First-principles data

LaAgTi2O6 [P4/mmm], (001) in-plane biaxial strain of +3.6%; DFT (PBE); cell volume per atom: 12.5 Å³/atom
cubic perovskite calcium titanium oxide, 1.5 GPa; DFT (PBEsol); cell volume per atom: 11.3 Å³/atom [measured: CaTiO3 (Pnma) at ambient pressure: volume = 11.18 Å³/atom (298 K, diffraction)]
PbZnSe2 [P3m1], at 4 GPa; DFT (PBE); relative volume change: -9.496 %
Zr2SnPtSe8, freestanding sheet, uniaxial strain of -0.8% parallel to the shortest primitive vector; DFT (LDA); in-plane transverse strain: 0.216 %